First-principles data

With DFT-r2SCAN, we obtain for Rb₃Na₂HgF₉ [P-3m1] a volume of 16.8 Å³ per atom.
Calculations on KCoVCl₆ [C2] with r2SCAN+U+rVV10 yield a volume of 25.7 Å³ per atom.
Calculations on UOs₃ [Pm-3m] with DFT-r2SCAN yield a volume of 16.1 Å³ per atom.
Calculations on MnF₄ [Pnma] with r2SCAN+U+rVV10 yield a volume of 12.9 Å³ per atom.
With DFT-r2SCAN, we obtain for Sc₆Co₅Zn [Immm] a volume of 16.2 Å³ per atom.
With DFT-r2SCAN, we obtain for Sr3LaIn2 [Pmc21] a volume of 37.3 Å³ per atom.
With DFT-r2SCAN, we obtain for WFeSn [F-43m] a volume of 16.6 Å³ per atom.
With r2SCAN+rVV10, we obtain for CsTlPdBr₄ [Pmmm] a volume of 37.0 Å³ per atom.
Calculations on RbAsF6 [R-3] with DFT-r2SCAN yield a volume of 15.0 Å³ per atom.
With r2SCAN+rVV10, we obtain for KTmSe₂ [R-3m] a volume of 27.6 Å³ per atom.
With DFT-r2SCAN, we obtain for La₁₂Cu₅Al [Immm] a volume of 29.7 Å³ per atom.
With DFT-r2SCAN, we obtain for YZn₃ [Pnma] a volume of 18.0 Å³ per atom. Measurements on it find a volume of 18.62 Å³/atom (diffraction).
Calculations on Ca3NiGe3 [C2/m] with DFT-r2SCAN yield a volume of 21.7 Å³ per atom.
With DFT-r2SCAN, we obtain for Rb₄SiO₄ [C2/c] a volume of 20.1 Å³ per atom.
Calculations on Co₅B₂P [I4/mcm] with DFT-r2SCAN yield a volume of 9.1 Å³ per atom.
Calculations on SrZrO₂S [P4mm] with DFT-r2SCAN yield a volume of 18.5 Å³ per atom.